Calculated properties

## B19 WIr, (001) biaxial strain, ε = +1.6%
LDA results
remark: without LO-TO splitting
highest phonon wavenumber at q = 0 (without LO–TO splitting): 192 cm^-1

## SrPt2Ag3 (P6/mmm)
SevenNet-l3i5 (machine-learned potential) results
remark: without LO-TO splitting
highest phonon wavenumber at q = 0 (without LO–TO splitting): 191 cm^-1

## orthorhombic Li2GeSe3 (Imm2, #44)
PBEsol results
remark: without LO-TO splitting
highest phonon wavenumber at q = 0 (without LO–TO splitting): 365 cm^-1

## tetragonal PtCd3 (P4/mmm, #123)
r2SCAN results
remark: without LO-TO splitting
highest phonon wavenumber at q = 0 (without LO–TO splitting): 148 cm^-1

## trigonal Cd3Hg5S6Se2 (P3m1, #156)
MACE-MPA-0 (machine-learned potential) results
remark: without LO-TO splitting
highest phonon wavenumber at q = 0 (without LO–TO splitting): 266 cm^-1

## tetragonal ZrTe (zirconium monotelluride) (P4/nmm, #129)
optB88-vdW results
remark: without LO-TO splitting
highest phonon wavenumber at q = 0 (without LO–TO splitting): 195 cm^-1

## BaLaCuSe3 (Cmcm)
r2SCAN results
remark: without LO-TO splitting
highest phonon wavenumber at q = 0 (without LO–TO splitting): 186 cm^-1

## rhombohedral PdNiF6 (R-3, #148)
MACE-MPA-0 (machine-learned potential) results
remark: without LO-TO splitting
highest phonon wavenumber at q = 0 (without LO–TO splitting): 542 cm^-1

## monoclinic Pt2P3N (P21, #4), -4.5% [010] uniaxial strain, lateral dimensions fixed
PBEsol results
remark: without LO-TO splitting
highest phonon wavenumber at q = 0 (without LO–TO splitting): 719 cm^-1

## YScF6 (Fm-3m)
PBEsol results
remark: without LO-TO splitting
highest phonon wavenumber at q = 0 (without LO–TO splitting): 611 cm^-1

## cubic ScHfMo4 (F-43m, #216), under an applied pressure of 10 GPa
r2SCAN results
remark: without LO-TO splitting
highest phonon wavenumber at q = 0 (without LO–TO splitting): 354 cm^-1

## orthorhombic CoPd5 (Cmmm, #65)
PET-OMat-S (machine-learned potential) results
remark: without LO-TO splitting
highest phonon wavenumber at q = 0 (without LO–TO splitting): 211 cm^-1

## tetragonal HfZrGe2As2 (P4mm, #99)
SevenNet-l3i5 (machine-learned potential) results
remark: without LO-TO splitting
highest phonon wavenumber at q = 0 (without LO–TO splitting): 202 cm^-1

## Al6Si5 (R-3c)
r2SCAN results
remark: without LO-TO splitting
highest phonon wavenumber at q = 0 (without LO–TO splitting): 427 cm^-1

## Ge4Si3C (Pm)
GFN1-xTB (tight binding) results
remark: doubtful: it relaxed to a cell whose proportions differ from the given one's by over 8%; without LO-TO splitting
highest phonon wavenumber at q = 0 (without LO–TO splitting): 646 cm^-1

## monoclinic Cd2Zn2S3Se (Pm, #6)
PBEsol results
remark: without LO-TO splitting
highest phonon wavenumber at q = 0 (without LO–TO splitting): 312 cm^-1

## Na4AuIBrCl (P2/m), -1.6% uniaxial strain along [001]
PBEsol results
remark: without LO-TO splitting
highest phonon wavenumber at q = 0 (without LO–TO splitting): 196 cm^-1

## trigonal Hg3Se2Te (P3m1, #156)
r2SCAN results
remark: without LO-TO splitting
highest phonon wavenumber at q = 0 (without LO–TO splitting): 169 cm^-1

## tetragonal CaTa2O6 (calcium metatantalate) (P4/mmm, #123)
PBEsol results
remark: without LO-TO splitting
highest phonon wavenumber at q = 0 (without LO–TO splitting): 913 cm^-1

## orthorhombic TaPd2 (Immm, #71)
PBEsol results
remark: without LO-TO splitting
highest phonon wavenumber at q = 0 (without LO–TO splitting): 208 cm^-1

## rhombohedral RbK2LaI6 (R3, #146)
r2SCAN results
remark: without LO-TO splitting
highest phonon wavenumber at q = 0 (without LO–TO splitting): 132 cm^-1

## hexagonal TaNi5 (P-62m, #189), under uniaxial strain of -1.5% in the [0001] direction
r2SCAN results
remark: without LO-TO splitting
highest phonon wavenumber at q = 0 (without LO–TO splitting): 311 cm^-1

## zinc-blende boron monoarsenide
r2SCAN+D4 results
remark: without LO-TO splitting
highest phonon wavenumber at q = 0 (without LO–TO splitting): 704 cm^-1
measured: highest zone-centre phonon 697.7 cm⁻¹ (zinc blende, single crystal, Raman spectroscopy)

## tetragonal TiZn2Si (P4/mmm, #123), (001) biaxial strain, ε = -2%
HSEsol results
remark: without LO-TO splitting
highest phonon wavenumber at q = 0 (without LO–TO splitting): 379 cm^-1

## cubic SrMg4Sc (F-43m, #216), under uniaxial strain of +1.6% in the [110] direction
HSE06 results
remark: without LO-TO splitting
highest phonon wavenumber at q = 0 (without LO–TO splitting): 315 cm^-1

## monoclinic BaSr4N2S2 (C2/m, #12)
PBEsol results
remark: without LO-TO splitting
highest phonon wavenumber at q = 0 (without LO–TO splitting): 376 cm^-1

## orthorhombic Zr3Ti3Te4 (Amm2, #38), under uniaxial strain of -1% in the [100] direction
rVV10 results
remark: without LO-TO splitting
highest phonon wavenumber at q = 0 (without LO–TO splitting): 242 cm^-1

## Hf2Zr2As (P-3m1)
HSEsol results
remark: without LO-TO splitting
highest phonon wavenumber at q = 0 (without LO–TO splitting): 260 cm^-1

## tetragonal CaRh2TlSi (I4mm, #107), under an applied pressure of 5 GPa
HSE06 results
remark: without LO-TO splitting
highest phonon wavenumber at q = 0 (without LO–TO splitting): 399 cm^-1

## wurtz-stannite Ag2ZnSiS4
PBEsol results
remark: without LO-TO splitting
highest phonon wavenumber at q = 0 (without LO–TO splitting): 519 cm^-1

## La3AlS (Pm-3m)
MACE-MPA-0 (machine-learned potential) results
remark: without LO-TO splitting
highest phonon wavenumber at q = 0 (without LO–TO splitting): 315 cm^-1

## chalcopyrite zinc tin diphosphide, +1.6% [001] uniaxial strain, lateral dimensions fixed
r2SCAN results
remark: without LO-TO splitting
highest phonon wavenumber at q = 0 (without LO–TO splitting): 348 cm^-1